Within MACE-MPA-0 (machine-learned potential), B2 ScRu is found to have a volume of 16.6 Å³ per atom. When ScRu (Pm-3m) is measured, the volume is 16.43 Å³/atom (diffraction).

Within r2SCAN+rVV10, TiIn4N5 [I-4m2] is found to have a formation energy of -0.39 eV per atom.

Within DFT-HSE06, BaPt2Cd [R-3m] is found to have a calculated band gap of 0.00 eV.

Within PET-OMAD-S (machine-learned potential), CdIn₂Te₂Se₂ [C2] is found to have an elastic Debye temperature of 168.9 K.